Experimentally, PtPb4 (P4/nbm) has a volume of 26.55 Å³/atom (diffraction). When PtPb4 (#125) is calculated with PET-MAD-S 1.6 (machine-learned potential), the V/N is 27.9 Å³/atom.
In experiments on MoB (I41/amd), the volume is 10.23 Å³/atom (diffraction). When beta-MoB (Cmcm) is calculated with LDA, the V/N is 10.0 Å³/atom.
When the (010) facet of ScAlGaN3 (#15) (4.6 Å thick film) is calculated with r²SCAN, the conduction band minimum below the vacuum level is 3.13 eV.
When AlInGa6N8 (#8) is calculated with GGA-PBEsol, the V/N is 11.7 Å³/atom.